Calculated properties

TlVO3 (P21/m) / r²SCAN / bulk modulus 27 GPa
Ruddlesden-Popper O4Sr2Zr (I4/mmm, tetragonal) / r²SCAN / theoretical band gap 3.8 eV
InO4Pa (P2/c, monoclinic), neutral vacant O site (Va_O) / r²SCAN / change of the net moment by a vacancy 0.00 μB
Ce2Gd4NiO12 (P-1, triclinic) / r²SCAN / bulk modulus 159 GPa
L21 Ni2SnTi / r²SCAN / volume 14 Å³/atom; vs measured: volume = 14.11 Å³/atom (diffraction)
In2MgNi (Cmcm, orthorhombic) / r²SCAN / shear modulus 27 GPa / Young's modulus 73 GPa
La3CuSnSe3 (Cc), neutral Cu vacancy / r²SCAN / change of the net moment by a vacancy 0.98 μB
Ru4Ir6Sb11Te9 (P1) / r²SCAN / shear modulus 74 GPa / Young's modulus 185 GPa
Cu3Pt2Sb2Sc5Sn3 (C2, monoclinic) / r²SCAN / energy of formation -0.9 eV/atom
B3GeO7Rb (Pna21, orthorhombic), neutral vacant Ge site (Va_Ge) / r²SCAN / change of the net moment by a vacancy 0.00 μB
Pt3Al (P4/mbm) / r²SCAN / volume 15 Å³/atom
MgN2Zn2 (P-3m1, trigonal), H in an interstitial position (H_i) / the study of a defect (r²SCAN, against HSE06's band edges) / defect's formation energy in mid-gap, under the growth that favours it 0.62 eV
AsInO6Si (P312, trigonal) / an optimally tuned hybrid (PBE-based) / tuned share of exact exchange at short range 28.1 % / spread of the Wannier function that it's tuned on 0.81 Å²
SrLuCuS3 (Cmcm) / r²SCAN / net moment 0.0 μB/atom
V2W (I4/mmm, tetragonal), (103) slab / r²SCAN / surface energy 2.9 J/m2
Si2AsH4 (R-3), (11-20) surface / r²SCAN (remark: may be polar) / surface energy 0.2 J/m2
Ti2Ta2C2Sb (P63/mmc) / r²SCAN / volume 14 Å³/atom
Ba2InLuTe5 (Cmc21, orthorhombic) / r²SCAN+rVV10 / net moment 0.0 μB/atom
AsGa4P3 (P-43m, cubic) / r²SCANh / net moment 0.0 μB/atom
Al2CuLiS4 (I-4, tetragonal) / r²SCAN / theoretical band gap 2.7 eV
N3SbZn2 (C2/m, monoclinic) / r²SCAN+rVV10 / volume 11 Å³/atom
MgO6V2 (C2/c, monoclinic) / r²SCAN+U / volume 14 Å³/atom; vs measured: MgO6V2 (C2/m): volume = 11.28 Å³/atom (diffraction)
Hf2N7Sc6 (Fm-3m, cubic) / r²SCAN / bulk modulus 209 GPa
Co2Ni3Zn2Ga2Ge2 (Immm) / r²SCAN / energy of formation -0.2 eV/atom
Cd4ClPS2 (I-4, tetragonal) / HSE / theoretical band gap 1.9 eV
Ge5Y2 (Pmmn, orthorhombic), (110) slab / r²SCAN / work function 3.8 eV
As4S4 (C2/c, monoclinic) / DD-RSH-CAM with spin-orbit coupling / theoretical excess of the least direct gap over the band gap by DD-RSH-CAM 0.13 eV
orthorhombic B2Os (Pmmn, orthorhombic) / r²SCAN+rVV10 / volume 9 Å³/atom; vs measured: volume = 9.14 Å³/atom (diffraction)
Hf11Nb5N16 (P-6m2) / r²SCAN / volume 11 Å³/atom
F20MgMo3 (C2/m, monoclinic) / r²SCAN+U+rVV10 / energy of formation -2.7 eV/atom
(CO2)3(BCl3) (R3) / r²SCAN+rVV10 / shear modulus 3 GPa / Young's modulus 7 GPa
C2Cr2Nb (Cmcm, orthorhombic) / r²SCAN / energy of formation -0.1 eV/atom